DFT results

CdZnTe2 (No. 115), uniaxially strained by -0.8% along [001] by GGA-PBE → calculated lowest direct bandgap 0.739 eV
PbZnBiI (P-6m2) by LDA → electronic density of states near the Fermi level (within about 0.2 eV) 0.273 states/eV per atom
Ge2SSe, freestanding sheet, in-plane strain: +0.5%, biaxial by GGA-PBEsol → calculated lowest direct bandgap 1.082 eV
GeSSe, freestanding sheet, in-plane strain: -2%, biaxial by HSE06+D3(BJ) (remark: doubtful) → electron affinity χ 5.54 eV
Sr2RuNbO6 (No. 87) by GGA-PBE → a 5.646 Å, cell length c 8.043 Å, density 6.026 g cm⁻³, avg. NN distance rNN 2.132 Å
WTe2, sheet, +1% biaxial strain in its plane by GGA-PBEsol → calculated lowest direct bandgap 1.109 eV
Co5Pd3 (No. 187) by GGA-PBE → a 2.640 Å, cell length c 16.88 Å, density 10.01 g cm⁻³, avg. NN distance rNN 2.524 Å
gamma-lanthanum by SCAN → mean atomic volume 37.8 Å3/atom [measured: La (Fm-3m): volume = 37.30 Å³/atom (diffraction)]
PbSiSb2 (R3m), on the lattice of PbSiBi2 by SCAN → electronic density of states near the Fermi level (within about 0.2 eV) 0.475 states/eV per atom
CdZn2S3 (No. 156), -0.8% (0001) biaxial strain by HSE06@PBE → calculated energy band gap 2.49 eV
cubic indium nitride, uniaxially strained by -1.5% along [110] by GGA-PBEsol → mean atomic volume 15.4 Å3/atom [measured: unstrained InN (P63mc): volume = 15.39 Å³/atom (diffraction)]
Ta2I2F11 (No. 5) by rev-vdW-DF2 → calculated energy band gap 0.00 eV
2H-barium manganite (No. 194), at a pressure of 3 GPa by GGA-PBE (remark: not the ground state) → magnetic moment 0.60 μB/atom
Au2Ag3In5Bi2 (Cm) by revPBE (remark: doubtful: it includes the strain energy of another functional's geometry) → enthalpy of formation 0.04 eV/atom
FeCo3 (P4/mmm), -1% biaxial strain in the (001) plane by MACE-MPA-0 (machine-learned potential) (remark: doubtful: it relaxed to a cell whose proportions differ from the given one's by over 8%) → mean atomic volume 11.3 Å3/atom
Y3TiO6 (No. 189) by HSE → magnetic moment 0.10 μB/atom
KScTi2O6 (No. 225) by r²SCAN → hole effective mass mh* harmonically averaged over directions 1.026 m₀
Cs4GaVP4 (No. 23) by r²SCAN (remark: doubtful: it includes the strain energy of another functional's geometry) → enthalpy of formation -0.58 eV/atom
Cd4Se3S (P-43m) by r2SCAN+D4 → calculated lowest direct bandgap 1.140 eV
HfSiC2 (No. 186), at a pressure of 7.5 GPa by WC → mean atomic volume 12.7 Å3/atom
alpha-quartz silica (No. 152), -1% (0001) biaxial strain by Vashishta (force field) (remark: without LO-TO splitting) → highest Γ-point phonon frequency 588 cm⁻¹ [measured: unstrained SiO2 (P3221): highest zone-centre phonon = 1157 cm⁻¹ (1.5 K, infrared reflectivity fit)]
α-silicon nitride, +1.8% [0001]/[1-100] shear strain by GFN1-xTB (tight binding) → strain energy 0.949 meV per atom, tangential stress 1.479 GPa
zincblende hafnium carbide (No. 216) by PET-MAD-S 1.6 (machine-learned potential) → bulk elastic modulus 148 GPa [measured: HfC (rock salt, Fm-3m): bulk modulus = 243 GPa (single crystal, from measured single-crystal elastic constants)]
GeGa2Te4 (No. 166) by r2SCAN+D3(BJ) → density 6.308 g cm⁻³, avg. NN distance rNN 2.742 Å, a 3.936 Å, cell length c 42.53 Å, mean distance between the gallium site and the 3 closest atoms 2.681 Å